According to PBEsol, Ag2HgSbTe4 (space group I-42m) has an electronic DOS in a window of about ±0.2 eV centered on the Fermi energy of 0.436 states/eV per atom.
According to r²SCAN, Ag3Ta (space group I4/mmm) (keeping the TaPd3 lattice) has an electronic DOS in a window of about ±0.2 eV centered on the Fermi energy of 0.660 states/eV per atom, an average Fermi velocity of 3.662 10⁵ m/s, a polycrystalline shear modulus in the Voigt-Reuss-Hill approximation of 48.29 GPa, a Hill-averaged Young's modulus of 136.5 GPa, an elastic tensor component C11 of 303.3 GPa and an elastic tensor component C12 of 292.5 GPa.
According to PBEsol, N3NbTa2 (space group P-6) has an electronic DOS in a window of about ±0.2 eV centered on the Fermi energy of 0.109 states/eV per atom.
At the r²SCAN level, Ag2Co3Ti2 (space group R3m) shows an electronic DOS in a window of about ±0.2 eV centered on the Fermi energy of 0.677 states/eV per atom, a spin polarisation near the Fermi level of -8.14 % and a largest single-site spin moment (m_max) of 2.083 μ_B.
At the SCAN+rVV10 level, CoCuTi4 (space group P4/mmm) shows an electronic DOS in a window of about ±0.2 eV centered on the Fermi energy of 0.585 states/eV per atom, a spin polarisation near the Fermi level of -0.64 % and a largest single-site spin moment (m_max) of 1.137 μ_B.
At the PBEsol level, CuFe4Ta5 (space group P4/mmm) shows an electronic DOS in a window of about ±0.2 eV centered on the Fermi energy of 0.752 states/eV per atom, a spin polarisation near the Fermi level of 49.97 % and a largest single-site spin moment (m_max) of 1.113 μ_B.
According to PBEsol, Ag2CeN2 (space group P-3m1) (biaxially strained by -2.4% in the (0001) plane) has an electronic DOS in a window of about ±0.2 eV centered on the Fermi energy of 0.284 states/eV per atom, an energy relative to the unstrained structure of 10.02 meV per atom and a mean in-plane normal stress in the tension-positive convention of -4.237 GPa.
According to PBEsol, CuPb4Se2Te3 (space group I4mm) has an electronic DOS in a window of about ±0.2 eV centered on the Fermi energy of 0.453 states/eV per atom.
According to WC, La3Tl (space group Pm-3m) has an electronic DOS in a window of about ±0.2 eV centered on the Fermi energy of 1.409 states/eV per atom and an average Fermi velocity of 2.962 10⁵ m/s.
At the HSE06 level, Co3CuPt3 (space group Cm) (remark: doubtful: the run may have ended in a false, metastable or unconverged electronic or spin state) shows an electronic DOS in a window of about ±0.2 eV centered on the Fermi energy of 0.304 states/eV per atom, a spin polarisation near the Fermi level of -19.80 % and a largest single-site spin moment (m_max) of 2.281 μ_B.
According to LDA, Bi2CaNbO6 (space group R3) has an electronic DOS in a window of about ±0.2 eV centered on the Fermi energy of 0.224 states/eV per atom.
At the optB88-vdW level, B2 AlRu shows an electronic DOS in a window of about ±0.2 eV centered on the Fermi energy of 0.825 states/eV per atom, an average Fermi velocity of 5.373 10⁵ m/s, a polycrystalline shear modulus in the Voigt-Reuss-Hill approximation of 101.5 GPa, a Hill-averaged Young's modulus of 259.5 GPa, an elastic tensor component C11 of 304.1 GPa and an elastic tensor component C12 of 141.2 GPa. When it is measured, the shear modulus is 106 GPa (polycrystal, experimental column of Table 8) and the Young's modulus is 267 GPa.
At the PBEsol level, CMoNTa (space group P3m1) shows an electronic DOS in a window of about ±0.2 eV centered on the Fermi energy of 0.293 states/eV per atom.
According to r²SCAN, TiZnAl (space group P63/mmc) (+1% uniaxial strain along [1-100]) (remark: doubtful) has an electronic DOS in a window of about ±0.2 eV centered on the Fermi energy of 0.478 states/eV per atom.
At the r²SCAN+rVV10 level, FeHfPd6 (space group P4/mmm) ((001) biaxial strain, ε_∥ = -2.4%, ε_⊥ = 0) shows an electronic DOS in a window of about ±0.2 eV centered on the Fermi energy of 0.358 states/eV per atom, a spin polarisation near the Fermi level of -14.87 %, a largest single-site spin moment (m_max) of 3.623 μ_B, a m_L (most magnetic element) of 0.049 μ_B, an energy relative to the unstrained structure of 25.25 meV per atom and a mean in-plane normal stress in the tension-positive convention of -11.99 GPa.
According to r²SCAN, Mg3Ni4V (space group R-3m) (uniaxial strain ε = -2.4% along [11-20]) has an electronic DOS in a window of about ±0.2 eV centered on the Fermi energy of 0.759 states/eV per atom, an energy relative to the unstrained structure of 3.403 meV per atom and a uniaxial stress σ (positive in tension) of -3.164 GPa.
At the WC level, CoGa2HgSr (space group P4/mmm) shows an electronic DOS in a window of about ±0.2 eV centered on the Fermi energy of 0.607 states/eV per atom.
At the r²SCAN+rVV10 level, AuHf4Pt3 (space group Pm) shows an electronic DOS in a window of about ±0.2 eV centered on the Fermi energy of 0.450 states/eV per atom.
At the PBEsol+SOC level, IrPd2 (space group I4/mmm) shows an electronic DOS in a window of about ±0.2 eV centered on the Fermi energy of 1.696 states/eV per atom and an average Fermi velocity of 2.824 10⁵ m/s.
At the r²SCAN level, RhPd8 (space group I4/mmm) (+1.5% biaxial strain in the (001) plane) shows an electronic DOS in a window of about ±0.2 eV centered on the Fermi energy of 2.096 states/eV per atom, an energy relative to the unstrained structure of 2.652 meV per atom and a mean in-plane normal stress in the tension-positive convention of 1.936 GPa.
At the BLYP level, La2Ni3Sb4Zn (space group P-4m2) (uniaxial strain ε = -1% along [110]) (remark: doubtful: the average over energy may be far from the value at the Fermi level itself, and can even change the other way) shows an electronic DOS in a window of about ±0.2 eV centered on the Fermi energy of 0.401 states/eV per atom.
According to LDA, CaIn4La (space group F-43m) has an electronic DOS in a window of about ±0.2 eV centered on the Fermi energy of 0.703 states/eV per atom.
At the LDA level, Nb2Si3C5 (space group I-4m2) shows an electronic DOS in a window of about ±0.2 eV centered on the Fermi energy of 0.269 states/eV per atom.
At the LDA level, PdWS2Se2 (space group P-3m1) shows an electronic DOS in a window of about ±0.2 eV centered on the Fermi energy of 0.291 states/eV per atom.
According to PBEsol, C4HfTaW2 (space group C2/m) has an electronic DOS in a window of about ±0.2 eV centered on the Fermi energy of 0.258 states/eV per atom.
According to BEEF-vdW, CHf2S MAX phase has an electronic DOS in a window of about ±0.2 eV centered on the Fermi energy of 0.181 states/eV per atom.
At the r²SCAN level, Ag3Cu4Rh (space group P2/m) (biaxially strained by +0.8% in the (001) plane) shows an electronic DOS in a window of about ±0.2 eV centered on the Fermi energy of 0.459 states/eV per atom, an energy relative to the unstrained structure of 1.452 meV per atom and a mean in-plane normal stress in the tension-positive convention of 1.954 GPa.
At the HSE06 level, CuGeU (space group P-6m2) shows an electronic DOS in a window of about ±0.2 eV centered on the Fermi energy of 0.341 states/eV per atom, a spin polarisation near the Fermi level of -25.71 % and a largest single-site spin moment (m_max) of 2.165 μ_B.
At the r²SCAN-L level, CuAl2-type BCr2 (pressure: 4.5 GPa) shows an electronic DOS in a window of about ±0.2 eV centered on the Fermi energy of 0.817 states/eV per atom.
At the WC level, PtCu3Al6 (space group P3m1) shows an electronic DOS in a window of about ±0.2 eV centered on the Fermi energy of 0.286 states/eV per atom.
At the vdW-DF-C09 level, CuNZr3 (space group Cmcm) shows an electronic DOS in a window of about ±0.2 eV centered on the Fermi energy of 0.682 states/eV per atom.
According to PBEsol, Co5Ga2Mn (space group I4/mmm) (biaxially strained by +2% in the (110) plane) has an electronic DOS in a window of about ±0.2 eV centered on the Fermi energy of 0.800 states/eV per atom, a spin polarisation near the Fermi level of -35.38 %, a largest single-site spin moment (m_max) of 2.722 μ_B, an energy relative to the unstrained structure of 5.518 meV per atom and a mean in-plane normal stress in the tension-positive convention of 3.997 GPa.